* Mo2NCl8 (space group P2/c): r²SCAN+U+rVV10 B/G 1.47, longitudinal elastic wave velocity (v_l) 2.72 km s⁻¹, transverse acoustic velocity 1.63 km s⁻¹, Debye velocity 1.80 km s⁻¹, Θ_D 184 K, amorphous limit of the lattice thermal conductivity 0.39 W/m-K
* Ce3ReN6 (space group Cmc2_1): r²SCAN Ce 5d PDOS at E_F (states/eV/Ce atom) 0.026, Ce 4f PDOS at E_F (states/eV/Ce atom) 2.05, Re 5d PDOS at E_F (states/eV/Re atom) 0.092, N 2p PDOS at E_F (states/eV/N atom) 0.017
* FeIr8 (space group I4/mmm): r²SCAN resistivity × MFP, worst axis 8.32 ×10⁻¹⁶ Ω m², transport spin polarization P_t -11 %
* Cs2SnBr5F (space group I4mm): r²SCAN+rVV10 formation enthalpy -1.7 eV/atom
* delafossite AgAlO2 (space group R-3m): HSE06 computed band gap E_g 2.8 eV [experimental value: band gap = 3.2 eV (3-layer polytype, powder, diffuse reflectance)]
* Ba3Mn2ZrO9 (space group P6_3/mmc): r²SCAN+U formation enthalpy -2.9 eV/atom
* Na2LiRuF6 (space group P2_1/c): HSE06 computed minimum direct energy gap 2.76 eV
* RbMgCrCl6 (space group P312): r²SCAN+U+rVV10 formation enthalpy -1.9 eV/atom
* YAg(CO3)2 (space group C2/c): GW (G0W0 from r²SCAN) computed minimum direct energy gap 6.01 eV, Z_VBM 0.79, QP weight at the CBM 0.84, computed band-gap energy (incl. SOC) 5.98 eV, computed direct gap E_g,dir with spin-orbit coupling included 5.98 eV
* DyAgSe2 (space group P2_12_12_1): HSE06 (remark: 4f levels left out) computed minimum direct energy gap 2.01 eV
* CeMo2SbO9 (space group C2/c): r²SCAN+U shifted to the HSE06 gap refractive index along the b axis at 589 nm 1.99, refractive index at 589 nm nearly normal to the ab plane 2.00, refractive index at 589 nm for light polarized at 9° to a 2.03
* La2PtCu (space group Amm2): r²SCAN formation enthalpy -0.7 eV/atom